First-principles data

Task: estimate the PBE result for SrTiO3 (P4mm) (remark: without LO-TO splitting).
Answer: maximum zone-center phonon frequency (no LO-TO splitting) 544 1/cm
When SrTiO3 (cubic perovskite, Pm-3m) is measured, the highest zone-centre phonon is 546 cm⁻¹ (earlier experimental reports).